At the B3PW91 level, Ga2Al2Te5Se [Cm, no. 8] shows a calculated smallest direct gap of 1.847 eV.
According to r2SCAN, InB3N3P [R3m, no. 160] has a calculated smallest direct gap of 0.501 eV.
According to HSE06, Ga2AlAs3 [I-4m2] (+1% biaxial strain in the (001) plane) has a calculated smallest direct gap of 1.603 eV.
According to ωB97X, Ag2ZnPbS4 [I-4] has a calculated smallest direct gap of 5.375 eV.
At the DD-r2SCANH level, the cesium yttrium telluride CsYTe2 [P6_3/mmc, no. 194] (same cell size and shape as CsLaTe2) shows a calculated smallest direct gap of 3.262 eV.
At the HSE06 level, CdMg3SeTe3 [Amm2, no. 38] shows a calculated smallest direct gap of 2.217 eV and a hole mass (harmonic mean over directions) of 0.405 m_e.
According to GW (G0W0 from HSE06), Rb2SCl4IBr [I4mm, no. 107] has a calculated smallest direct gap of 3.725 eV.
According to r2SCAN+rVV10, SnSi4Ge5 [R3m, no. 160] (remark: doubtful: the gap is so narrow that the bands may be crossed or inverted) has a calculated smallest direct gap of 0.193 eV.
At the HSE06+D3 level, the aluminum telluride Al2Te5 [Cmc2_1, no. 36] ((001)-plane biaxial strain: +2%, cell clamped out of plane) shows a calculated smallest direct gap of 1.774 eV, an energy relative to the unstrained cell of 3.873 meV/atom and a mean in-plane stress, positive in tension of 0.933 GPa.
At the HSE06 level, Cd2Zn2SSe3 [Amm2, no. 38] shows a calculated smallest direct gap of 1.835 eV.
According to LDA+U, wolframite-type magnesium molybdate [P2/c, no. 13] has a calculated smallest direct gap of 2.948 eV. In the lab, MgMoO4 (C2/m) shows a band gap of 4.97 eV (single crystal, optical absorption edge).
At the HSE06 level, CsCl-type KH [Pm-3m] (+2.4% biaxial strain in the (001) plane, other dimensions held) shows a calculated smallest direct gap of 4.724 eV, an energy relative to the unstrained cell of 3.226 meV/atom and a mean in-plane stress, positive in tension of 1.172 GPa.
According to HSE06, Cs2RbTlPd2S4 [Cm, no. 8] (shear strain of +3.38% between the [001] and [010] directions) has a calculated smallest direct gap of 2.322 eV.
At the HSE06 level, LuZrSbO6 [P312] shows a calculated smallest direct gap of 4.900 eV.
According to r2SCAN, GaAlPSb [Pmc21] (on the lattice of GaAlAsSb) has a calculated smallest direct gap of 0.485 eV.
At the MN15 level, the indium gallium aluminum nitride InGaAl2N4 [P-42m, no. 111] (+2.4% biaxial strain parallel to (110)) shows a calculated smallest direct gap of 4.419 eV.